Calculated properties

## LaMgZn (P-62m, #189)
isotropic Eliashberg theory in PBEsol results
superconducting temperature by isotropic Eliashberg theory: 1.2 K

## NaAuF2 (R-3m, #166)
r²SCAN results
volume: 14.9 Å³/atom

## BaNb2O4 (Pbcm, #57)
r²SCAN results
density: 6.42 g/cm³
energy above competing phases: 44 meV/atom
cohesive energy: 6.60 eV/atom

## Zr2Ga (I4/mcm)
r²SCAN results
volume: 20.3 Å³/atom
measured: volume = 20.39 Å³/atom (diffraction)